First-principles data

BiTe (Fm-3m) by r2SCAN (remark: without LO-TO splitting) → highest zone-center phonon 96 cm⁻¹; vs observed: BiTe (P-3m1): highest zone-centre phonon 128 cm⁻¹ (film, Raman at room temperature)
Hf4 In1 Rh1 (P4/mmm) by vdW-DF2 → formation energy -0.3 eV per atom